Calculated properties

Compound  Symmetry  Method  Calculated band-gap energy [eV]  experimental value
Cs2TlSbI6  C2/m  G0W0 with spin-orbit coupling  1.57  -
Sr3Ga2N4  Pnna  DD-RSH-CAM with spin-orbit coupling  3.20  -
NaCaF3  R3c  DFT-HSE06  8.96  -
Li5Ca  P6/mmm  DFT-r2SCAN  0.00  -
Li2Hg2Zn  P4/m  DFT-r2SCAN  0.00  -
Ba2TiGeO6  Fm-3m  DFT-HSE06  4.09  -
Sr2HfZrO6  P2_1/m  GW (G₀W₀@r2SCAN)  6.16  -
Cs2MoBr6  I4/mmm  r2SCAN+rVV10  0.18  -
NaPO3NH3  P63  DFT-HSE06  7.06  -
SbPO4  P2_1/m  DFT-HSE06  5.50  -
Pb2PdMo2Se4  P-3m1  r2SCAN+rVV10  0.00  -
CuMgBO3  P2_1/m  DFT-HSE06  2.64  -
YHgBi  P4/nmm  r2SCAN+rVV10  0.00  -
Cu2Hg2AsI3  P-4m2  DFT-HSE06  0.91  -
TlPb2Ta3O10  P4/mmm  evGW0  3.75  -
LaOI  P4/nmm  DFT-HSE06  4.64  band gap = 4.82 eV (powder, diffuse reflectance)